DFT results

Crystal, Symmetry, System, experimental value, Functional, Remark, Result
Ir2GaSb, P-6m2, -, -, DFT (LDA), doubtful: it includes the strain energy of another functional's geometry, E_form -0.18 eV per atom
palmierite-type Ba3Nb2O8, -, under uniaxial strain of +4.5% in the [1-100] direction, -, DFT-r2SCAN, doubtful, minimum first-shell distance around Ba 2.555 Å
cubic Sr2HfPbO6, "Fm-3m, #225", -, -, DFT-r2SCAN, -, E_form -2.72 eV per atom
trigonal CaPb2PSb, "P3m1, #156", -, -, DFT-PBE, -, minimum optical phonon frequency ω_min at the Γ point (imaginary modes negative) 35.32 cm^-1
AlVC2, R3m, -, -, AM05, -, harmonic mean of the directional hole effective masses 1.256 m_0
wurtzite InP, -, -, "InP (P63mc): band gap 1.42 eV (nanostructure, 300 K, photoluminescence)", DFT-PBEsol, -, calculated lowest direct bandgap 0.634 eV
tetragonal ordered Ga0.5Al0.5Sb, "P-4m2, #115", -, -, DFT (LDA), -, V/N 28.1 Å^3/atom
tetragonal Ni2SiAl, "P4/mmm, #123", -, -, DFT-PBE, -, D_calc 6.194 g/cm^3; mean nearest-neighbour (NN) spacing 2.468 Å; a-axis length 3.975 Å; lattice parameter c 2.926 Å; avg. NN distance at the Si site (8 neighbors) 2.468 Å
orthorhombic Mn2PtGa, "Pmmm, #47", -, -, DFT (LDA), doubtful: it includes the strain energy of another functional's geometry, E_form -0.09 eV per atom
L11 NiCu, R-3m, +1% biaxial strain in the (0001) plane, -, DFT-PBEsol, -, a-axis length 2.498 Å; lattice parameter c 12.12 Å; D_calc 9.296 g/cm^3; mean nearest-neighbour (NN) spacing 2.482 Å; minimum first-shell distance around Cu 2.482 Å; maximum first-shell bond length around copper 2.498 Å
Zn3PBi, Pmm2, -, -, PW91, -, density of states within about 0.2 eV of the Fermi energy 0.237 states/eV per atom
trigonal HfZrAlN3, "P3m1, #156", -, -, DFT-r2SCAN, -, E_form -1.70 eV per atom
Pb3TiO5, I4/mcm, -, -, DFT-PBEsol, -, calculated E_g 1.57 eV
ordered SnS0.5Se1.5, -, sheet, -, DFT-r2SCAN, -, electron affinity 5.28 eV
tetragonal LaCr4C4, "P4_2/n, #86", -, -, DFT-PBE, -, a-axis length 7.161 Å; lattice parameter c 3.774 Å
BaPbHfZrO6, I-4, -, -, DFT-HSE06, -, calculated E_g 4.57 eV